Calculated properties

According to r2SCAN, a two-dimensional crystal of monoclinic PtSSe (P2₁/m) (1 monolayer) has an electron affinity χ of 4.45 eV.
At the PBEsol level, rhombohedral ordered Sn₀.₅Ge₀.₅S₀.₅Te₀.₅(11-20) surface (R3m) (8.3 Å thick film) shows an electron affinity χ of 4.06 eV.
According to HSE06@PBE, a (001)-oriented film of hafnium oxide (t ≈ 10 Å, outermost O atoms replaced with Se) has an electron affinity χ of 3.40 eV.
At the PBEsol level, the (11-20) surface of GdLaO3 (P3m1) (7.6 Å film) shows an electron affinity χ of 1.39 eV.
At the r2SCAN level, the (010) surface of Pb3Sn2S5 (C2/m) (11.7 Å film) shows an electron affinity χ of 2.99 eV.
At the LDA level, trigonal Si₂CGe(11-20) surface (P3m1) (6.8 Å thick film) shows an electron affinity χ of 4.56 eV.
According to PBE0@PBE, monoclinic aluminum selenide(010) surface (Cc) (10.0 Å thick film) has an electron affinity χ of 3.48 eV.
At the PBEsol level, the neutral V_Te defect (next to 3 Ge) in a sheet of GeBiSbTe₄ (supercell of 28 atoms) (remark: doubtful) shows an electron affinity χ of 4.56 eV.
According to PBE, trigonal Sn₂PbS₃(10-10) surface (P-3m1) (3.6 Å thick film) has an electron affinity χ of 4.04 eV.
At the LDA level, orthorhombic ordered Si₀.₅Ge₀.₅(001) surface (Pmma) (film thickness: 16.5 Å, termination: H) shows an electron affinity χ of 4.01 eV.
At the PBEsol level, a two-dimensional crystal of ordered Al₀.₇₅Ga₀.₂₅Te₀.₅Se₀.₂₅S₀.₂₅ (remark: doubtful) shows an electron affinity χ of 3.77 eV.
At the PBE level, scheelite-type lead tungstate(001) surface (I4₁/a) (8.9 Å thick film) shows an electron affinity χ of 3.84 eV.
At the optB88-vdW level, zinc-blende cadmium oxide(110) surface (10.9 Å thick film) shows an electron affinity χ of 5.50 eV.
According to PBE, tetragonal LaZnSbO(100) surface (P4/nmm) (8.5 Å thick film) has an electron affinity χ of 2.49 eV.
According to PBE, a (001)-oriented film of lithium iodide (t ≈ 15 Å, outermost Li atoms replaced with Cu) has an electron affinity χ of 3.87 eV.
According to r²SCAN+D3(BJ), a sheet of Hf2SSe3 (Pm) (1 layer) has an electron affinity χ of 5.01 eV.
According to AM05, the (110) surface of zinc-blende ZnSe (F-43m) (6.1 Å film) has an electron affinity χ of 3.58 eV. When it is measured, the electron affinity is 4.12 eV ((110) face, photoemission ionisation energy minus band gap).
According to HSE06@PBE, the (10-10) surface of BaCP2 (R-3m) (9.0 Å film) has an electron affinity χ of 3.36 eV.
According to MS2, rhombohedral ordered In₀.₈Al₀.₂P₀.₈As₀.₂(11-20) surface (R3m) (6.2 Å thick film) has an electron affinity χ of 4.71 eV.
According to PBE, trigonal SrMg₂Bi₂(11-20) surface (P-3m1) (4.8 Å thick film) has an electron affinity χ of 3.13 eV.
According to r2SCAN, orthorhombic MgPbS₂(010) surface (Pmmn) (17.1 Å thick film) has an electron affinity χ of 2.94 eV.
At the RPBE level, the (010) surface of Nb2AsP (Imm2) (3.4 Å film) shows an electron affinity χ of 4.69 eV.
According to WC, trigonal In₂GaP₂Sb(11-20) surface (P3m1) (6.4 Å thick film) has an electron affinity χ of 4.57 eV.
At the PBE level, the (11-20) surface of Mg2SSe (P3m1) (8.3 Å film) shows an electron affinity χ of 3.32 eV.